{"compound": "rhombohedral Al4C3", "space_group": "R-3m", "system": "-2.4% biaxial strain in the (0001) plane, other dimensions held", "lab value": "unstrained Al4C3 (R-3m): band gap = 2.0 eV (approximate value)", "method": "rSCAN", "calculated band gap [eV]": 1.62}
{"compound": "Ga3P2N", "space_group": "I-4m2, tetragonal", "method": "PBEsol+D3", "calculated band gap [eV]": 0.25}
{"compound": "B2AsSb", "space_group": "P-4m2, tetragonal", "system": "under biaxial strain of -2.25% in the (001) plane, other dimensions fixed", "method": "PBE0", "calculated band gap [eV]": 1.91}
{"compound": "wurtzite boron phosphide", "system": "(0001) biaxial strain, ε = +2%", "lab value": "unstrained BP (F-43m): band gap = 2.0 eV (298 K)", "method": "GW (G0W0@PBE)", "calculated band gap [eV]": 1.79}
{"compound": "LiNbO2", "space_group": "P63/mmc", "system": "-1.5% biaxial strain in the (0001) plane", "method": "PBEsol", "calculated band gap [eV]": 1.75}
{"compound": "rhodium aluminide", "space_group": "P6_3/mmc, hexagonal", "method": "PW91", "calculated band gap [eV]": 0.00}
{"compound": "ZB gallium arsenide", "system": "(111) biaxial strain, ε = -1.5%", "lab value": "unstrained GaAs (sphalerite, F-43m): band gap = 1.43 eV (at Γ)", "method": "PBEsol", "calculated band gap [eV]": 0.47}
{"compound": "rutile germanium dioxide", "space_group": "P4_2/mnm, tetragonal", "system": "(001) biaxial strain, ε = -1.5%", "lab value": "unstrained GeO2 (rutile, P42/mnm): band gap = 4.68 eV (10 K, optical absorption)", "method": "revPBE", "calculated band gap [eV]": 1.55}
{"compound": "ZnTe", "space_group": "F-43m", "system": "+2% uniaxial strain along [111]", "lab value": "unstrained ZnTe (cubic, F-43m): band gap = 2.26 eV (300 K)", "method": "PBEsol", "calculated band gap [eV]": 1.15}
{"compound": "Ti2NbMoN4", "space_group": "Cmmm, orthorhombic", "method": "PBEsol", "calculated band gap [eV]": 0.00}
{"compound": "boron nitride", "space_group": "P6_3/mmc, hexagonal", "lab value": "BN (hexagonal, P63/mmc): band gap = 6.4 eV (approximate)", "method": "PBE0@PBE", "calculated band gap [eV]": 3.31}
{"compound": "zinc-blende aluminum phosphide", "lab value": "band gap = 2.5 eV (sphalerite, 298 K)", "method": "GW (G0W0@LDA)", "calculated band gap [eV]": 2.41}
{"compound": "YAlN2", "space_group": "P3m1, trigonal", "system": "(0001) biaxial strain, ε = +3%", "method": "GW (G0W0@PBE)", "calculated band gap [eV]": 2.51}
{"compound": "half-Heusler LiZnAs", "space_group": "F-43m", "lab value": "band gap = 1.5 eV (direct)", "method": "GW (G0W0@PBE)", "calculated band gap [eV]": 1.43}
{"compound": "NaNCO", "space_group": "R3m, rhombohedral", "system": "(11-20) biaxial strain, ε = -2%", "method": "AM05", "calculated band gap [eV]": 4.54}
{"compound": "hexagonal diamond Si", "space_group": "P63/mmc", "system": "+0.5% uniaxial strain along [11-20]", "lab value": "unstrained Si (4-layer polytype, P63/mmc): band gap = 1.2 eV (optical transmission)", "method": "PW91", "calculated band gap [eV]": 0.48}